Simulation summary

According to GGA-PBEsol, Mg3MoN4 [Pmn21, #31] (biaxial ε∥ = +1.5%, (010) plane) has a mean atomic volume of 13 Å^3/atom.

At the GGA-PBEsol level, TiTaPt2AlCu3 [Pmm2, #25] (biaxial ε∥ = -1%, (001) plane) shows a mean atomic volume of 14 Å^3/atom.

According to rVV10, NbTiMoS6 [P3m1] has a mean atomic volume of 19 Å^3/atom.

According to AM05, Mg4In3Sn [P4/mmm, #123] has a mean atomic volume of 23 Å^3/atom.

At the MACE-MPA-0 (machine-learned potential) level, Cs2RbAsF6 [Fm-3m, #225] (biaxial ε∥ = -1.2%, (110) plane) shows a mean atomic volume of 22 Å^3/atom.

At the MACE-MPA-0 (machine-learned potential) level, Sr4Sn3Si [Pmm2, #25] (+1.5% [001] uniaxial strain) shows a mean atomic volume of 33 Å^3/atom.

At the r2SCAN+rVV10 level, NiGe [C2/m, #12] shows a mean atomic volume of 13 Å^3/atom. As measured, NiGe (Pnma) has a volume of 13.40 Å³/atom (diffraction).

According to MACE-MPA-0+D3(BJ) (machine-learned potential), Hf2SiGeO8 [I-4m2] has a mean atomic volume of 11 Å^3/atom.

According to rev-vdW-DF2, SiS2-type BeI2 has a mean atomic volume of 34 Å^3/atom. In experiments on it, the volume is 34.29 Å³/atom (diffraction).

At the PBEsol+SOC level, Hf4B2GeZn [P-6m2, #187] shows a mean atomic volume of 17 Å^3/atom.

At the DFT-LDA level, AuCu3-type PuAl3 shows a mean atomic volume of 18 Å^3/atom.

According to SevenNet-0 (machine-learned potential), ZrRh2Cu [I4/mmm, #139] has a mean atomic volume of 15 Å^3/atom.

According to CHGNet 0.3.0 (machine-learned potential), Ge7C [P-43m, #215] (biaxial ε∥ = -0.8%, (111) plane) has a mean atomic volume of 20 Å^3/atom.

According to r²SCAN, CsK3S2 [P-4m2, #115] has a mean atomic volume of 37 Å^3/atom.

At the r²SCAN level, Mg5Ag6Al [Immm] shows a mean atomic volume of 18 Å^3/atom.

At the mBEEF level, 4H-Ag [P63/mmc, #194] shows a mean atomic volume of 17 Å^3/atom. In the lab, it shows a volume of 18.04 Å³/atom (diffraction).

According to r²SCAN, μ-Nb7Co6 (+0.5% [11-20] uniaxial strain) has a mean atomic volume of 14 Å^3/atom.

At the r²SCAN level, Pt7Al [Fm-3m, #225] (+1% [111] uniaxial strain) shows a mean atomic volume of 15 Å^3/atom.

At the PET-OMat-S (machine-learned potential) level, LaPtGa3 [I4mm] shows a mean atomic volume of 20 Å^3/atom.

At the r²SCAN level, CsTaI3 [P63/mmc] shows a mean atomic volume of 39 Å^3/atom.

According to r2SCAN+rVV10, La4AlGa3O12 [P-1, #2] has a mean atomic volume of 11 Å^3/atom.

At the PET-OMAD-S (machine-learned potential) level, Pt3Cu2 [R-3m] (at 20 GPa) shows a mean atomic volume of 13 Å^3/atom.

According to rVV10, C6H6AlIO2 [P-1, #2] has a mean atomic volume of 12 Å^3/atom.

According to r²SCAN, Ti5Co6Cu [Immm] (+1.5% uniaxial strain along [001]) has a mean atomic volume of 12 Å^3/atom.

At the PET-OMAD-S (machine-learned potential) level, In4SiS3 [P2/c, #13] shows a mean atomic volume of 21 Å^3/atom.

At the MACE-MPA-0 (machine-learned potential) level, MnFeGe [P63/mmc, #194] (at p = 6 GPa) shows a mean atomic volume of 12 Å^3/atom.

At the MACE-MPA-0 (machine-learned potential) level, LiCdInSe3 [Cm, #8] (biaxial ε∥ = +2%, (010) plane) shows a mean atomic volume of 29 Å^3/atom.

According to GGA-PBEsol, In7NAs6 [R3m, #160] (biaxial ε∥ = +0.8%, (0001) plane) has a mean atomic volume of 27 Å^3/atom.

According to DFT-LDA, full-Heusler ZrCo2Ga [Fm-3m] (+2% biaxial strain in the (001) plane) (remark: doubtful) has a mean atomic volume of 13 Å^3/atom.

According to PET-OMat-S (machine-learned potential), OsTeSe [P2/m, #10] has a mean atomic volume of 22 Å^3/atom.

At the rev-vdW-DF2 level, ZrTe2O6 [P-3m1, #164] shows a mean atomic volume of 17 Å^3/atom.

At the r²SCAN level, Nb3Pt4 [I4/mmm, #139] shows a mean atomic volume of 17 Å^3/atom.